kyanite (Al2SiO5) (space group P-1), +3% strain along the [001] axis, no transverse cell relaxation | HSE06@PBE | calculated Eg: 7.35 eV; vs experiment: unstrained Al2SiO5 (kyanite, P-1): band gap 9.4 eV (300 K, normal-incidence specular reflectance)
monoclinic zirconium(IV) oxide, +2% strain applied along the [001] axis | PBE | calculated Eg: 3.63 eV; vs experiment: unstrained ZrO2 (P21/c): band gap 5.3 eV